When the (010) surface of MnCr2WO8 (Cmmm) (9.6 Å film) is calculated with WC (remark: not the ground state), the magnetic moment is 0.7 μB per atom.

We ran r²SCAN on the (100) surface of CoPd3Ni4 (I4/mmm) (3.7 Å film) and found that its magnetic moment is 0.8 μB per atom.

When USeTe (Pnma) is calculated with HSE, the magnetic moment is 0.7 μB per atom. As measured, USeTe (Pnma) has a saturation moment per atom of 0.3 μB (PbCl2 type).

We ran MS-PBEl on PuBi (Fm-3m) (remark: not the ground state) and found that its magnetic moment is 2.5 μB per atom.

We ran r²SCAN on the (001) surface of Fe2Rh2Pt5 (Fmmm) (11.5 Å film) and found that its magnetic moment is 1.1 μB per atom.

When PtNi<sub>6</sub>Zn<sub>2</sub> (C2/m) is calculated with r²SCAN, the magnetic moment is 0.4 μB per atom.

When Mn3CoP4 (Pm) is calculated with GGA-PBEsol, the magnetic moment is 0.1 μB per atom.

When the (110) surface of DyS (Fm-3m) (t<sub>film</sub> = 3.9 Å) is calculated with BEEF-vdW (remark: not the ground state), the magnetic moment is 2.2 μB per atom.

We ran rVV10 on a 2D sheet of MnAsSe<sub>4</sub> (C2/m) (thickness of 2 layers) and found that its magnetic moment is 0.4 μB per atom.

When Cu<sub>2</sub>MnGeS<sub>4</sub> (Fmm2) is calculated with HSE, the magnetic moment is 0.6 μB per atom.

When the (001) surface of Rb<sub>2</sub>CrCl<sub>4</sub> (I4/mmm) (t<sub>film</sub> = 7.9 Å) is calculated with r²SCAN, the magnetic moment is 0.6 μB per atom.

We ran r²SCAN on Hf<sub>2</sub>CoCu (P4/mmm) and found that its magnetic moment is 0.1 μB per atom.

When the (110) surface of Ir<sub>5</sub>CoAl<sub>4</sub> (P4/mmm) (t<sub>film</sub> = 4.2 Å) is calculated with GGA-PBEsol, the magnetic moment is 0.2 μB per atom.

When a sheet of NaOsOCl4 (C2/m) (2 layers) is calculated with r2SCAN+D3(BJ) (remark: doubtful), the magnetic moment is 0.1 μB per atom.

When the (101) surface of CsCo<sub>2</sub>S<sub>2</sub> (I4/mmm) (t<sub>film</sub> = 7.1 Å) is calculated with BLYP, the magnetic moment is 0.7 μB per atom.

When MnAg<sub>8</sub>Cu<sub>2</sub> (C2/m) is calculated with HSE, the magnetic moment is 0.4 μB per atom.

We ran r²SCAN on CoNi<sub>7</sub> (Fm-3m) and found that its magnetic moment is 0.9 μB per atom.

When a (001) slab of RuNiSi (thickness ≈ 10 Å, indices referred to the ordered cell, Co substituted for the outermost Ni) is calculated with r²SCAN, the magnetic moment is 0.3 μB per atom.

When MnFe<sub>2</sub>CoNi<sub>2</sub> (P4mm) is calculated with GGA-PBEsol, the magnetic moment is 1.1 μB per atom.

We ran HSE on a (010) film of FePd5 (about 11 Å thick) and found that its magnetic moment is 0.9 μB per atom.

When CoNi4 (I4/m) is calculated with PBEsol+SOC, the magnetic moment is 0.8 μB per atom.

We ran rev-vdW-DF2 on Nb<sub>2</sub>MnFe<sub>2</sub>Al (Cmcm) and found that its magnetic moment is 0.7 μB per atom.

When UPtAl (P-62m) is calculated with PBEsol+SOC, the magnetic moment is 0.5 μB per atom. Experiment gives it a net moment of 0.46 μB/atom (at a low temperature, from the magnetisation, on a single crystal).

We ran BEEF-vdW on CoNiAl<sub>6</sub> (R3m) and found that its magnetic moment is 0.2 μB per atom.

We ran r2SCAN+rVV10 on the (100) surface of WCo<sub>2</sub>Pt (I-4m2) (t<sub>film</sub> = 7.3 Å) and found that its magnetic moment is 0.7 μB per atom.

We ran HSEsol on MoInO4 (P21/c) and found that its magnetic moment is 0.2 μB per atom.

When the (010) surface of VPd<sub>5</sub> (Cmmm) (t<sub>film</sub> = 5.7 Å) is calculated with HISS, the magnetic moment is 0.3 μB per atom.

We ran BEEF-vdW on the (010) surface of VNiSi (Pnma) (t<sub>film</sub> = 5.3 Å) (remark: doubtful) and found that its magnetic moment is 0.3 μB per atom.

When the (11-20) surface of RuCoNi<sub>2</sub> (P-6m2) (t<sub>film</sub> = 5.1 Å) is calculated with GGA-PBEsol, the magnetic moment is 0.8 μB per atom.

We ran r²SCAN on the (10-10) surface of CoV (P6<sub>3</sub>/mmc) (t<sub>film</sub> = 4.1 Å) (remark: doubtful) and found that its magnetic moment is 0.9 μB per atom.

When the (110) surface of Ni<sub>5</sub>Cu (P4/mmm) (t<sub>film</sub> = 5.2 Å) is calculated with r2SCAN+rVV10 (remark: doubtful), the magnetic moment is 0.7 μB per atom.

When La2NiRuO6 (P21/c) is calculated with HISS, the magnetic moment is 0.4 μB per atom.